First-principles data

trigonal Li₃YSc₂S₃Te₃ (space group P31m) by HSE06 hybrid DFT → calculated band gap 2.04 eV
InGaPSb (space group R3m), +3.6% uniaxial strain along [0001], other dimensions held by WC → calculated band gap 0.00 eV
tetragonal CaInPd₂ (space group P4/mmm) by HSE12 → calculated band gap 0.00 eV
tetragonal BaAu₂O₄ (space group I4₁/a), +2.4% uniaxial strain along [001] by HSE06 hybrid DFT → calculated band gap 2.95 eV
triclinic ZnYScSSe₃ (space group P1), on the lattice of ZnScInSSe3 by r2SCANh → calculated band gap 2.82 eV
Mg2Ni4AsP3 (space group Amm2), +3.6% shear strain between [100] and [001] by r2SCAN+rVV10+SOC → calculated band gap 0.00 eV
tetragonal GaAlPSb (space group P4̄m2) by HSE06 hybrid DFT → calculated band gap 1.05 eV
tetragonal CaMgO₂ (space group P4/nmm) by DD-RSH-CAM → calculated band gap 5.87 eV
rhombohedral MgTiN₂ (space group R3̄m) by DFT (PBEsol) → calculated band gap 0.31 eV
tetragonal TaMo₂ (space group P4/mmm) by r2SCAN meta-GGA → calculated band gap 0.00 eV
tetragonal TaNb₂C₃ (space group P4/nmm) by HSE06 hybrid DFT → calculated band gap 0.00 eV
rhombohedral perovskite LaAlO₃, +1.5% shear strain between [1-100] and [11-20] by r2SCAN0 → calculated band gap 6.20 eV; vs expt.: unstrained LaAlO3 (R-3c): band gap 5.6 eV (single crystal, optical measurement)